Measurements on MoO3 (orthorhombic alpha-MoO3, Pnma) find a band gap of 3.2 eV.
Q: What does rSCAN give for hexagonal MoO3 (P63)?
A: The computed band gap is 2.67 eV.

Q: What does HSE06 give for orthorhombic AlV (Cmmm)?
A: The computed band gap is 0.00 eV.

Task: estimate the HSE12s+SOC result for monoclinic As3Ba (C2/m) (under biaxial strain of +1.6% in the (001) plane, other dimensions fixed) (remark: doubtful).
Answer: computed band gap 0.22 eV

Q: What does PET-OMat-S (machine-learned potential) give for tetragonal Al2SiTe (I-42d) (shear strain of +1.5% between the [001] and [100] directions)?
A: The energy relative to the unstrained cell is 0.610 meV/atom and the shear stress is 0.508 GPa.